First-principles data

## rutile zinc fluoride
PBE results
average volume per atom: 12.2 Å^3/atom
measured: volume = 11.56 Å³/atom (diffraction)

## hexagonal scandium aluminate (space group P6_3/mmc)
r2SCAN results
density: 3.85 g cm⁻³
energy relative to competing phases: 23 meV atom⁻¹
cohesive energy: 6.79 eV per atom
measured: ScAlO3 (perovskite, Pnma): density = 4.28 g/cm³

## orthorhombic sodium lanthanum technetium oxide NaLaTcO4 (space group Aem2)
r2SCAN results
maximum magnetic moment on an individual atom: 1.48 μB
J_s: 0.00 T
lowest energy among non-FM spin configurations, referenced to FM: -232 meV per magnetic atom

## monoclinic yttrium scandium chloride YScCl3 (space group C2/m)
HSEsol results
formation energy from the elements: -2.00 eV per atom